[DFT-r2SCAN] monoclinic Cr2Ta5 (space group C2/m, no. 12), fixed Ta5Mo2 cell: electronic density of states near the Fermi level (within about 0.2 eV) = 0.976 states/eV per atom, VRH shear modulus G = 54.81 GPa, E_VRH = 148.2 GPa, isotropic Poisson ratio (VRH) = 0.352, aggregate compressional wave velocity V_P = 4.158 km/s, polycrystalline shear wave velocity = 1.989 km/s
[SCAN0] BaMgF4 (space group Cmcm), +1% uniaxial strain along [010]: computed E_g = 10.38 eV; vs measured: unstrained BaMgF4 (Cmc21): optical gap = 9.5 eV (absorption onset from transmission and excitation spectra)
[PET-MAD-S 1.6 (machine-learned potential)] orthorhombic CdK2Pb (space group Cmcm, no. 63): lowest optical phonon frequency at Γ (imaginary shown as negative) = 34.50 1/cm
[DFT-PBEsol] rhombohedral CdPb2S5Sn2 (space group R3m, no. 160): crystal density = 6.486 g/cm³, average nearest-neighbour interatomic distance = 2.844 Å, unit-cell edge length a = 4.067 Å, c-axis length = 49.58 Å, avg. NN distance at the Cd site (6 neighbors) = 2.752 Å
[DFT-HSE06] hexagonal FeNi7 (space group P-6m2, no. 187): total magnetic moment per atom = 1.05 μB/atom
[DFT-r2SCAN] B1 cadmium oxide, +0.75% axial strain in the [001] direction: E(ε) − E(0) = 0.300 meV per atom, σ (uniaxial, tension positive) = 1.062 GPa
[HISS] monoclinic N3W2Zr2 (space group C2/m, no. 12), +0.8% axial strain in the [100] direction: electronic density of states near the Fermi level (within about 0.2 eV) = 0.172 states/eV per atom, E(ε) − E(0) = 0.883 meV per atom, σ (uniaxial, tension positive) = 2.854 GPa
[BEEF-vdW] orthorhombic Ag2Al6MoNi (space group Amm2, no. 38), at a pressure of 3 GPa: electronic density of states near the Fermi level (within about 0.2 eV) = 0.323 states/eV per atom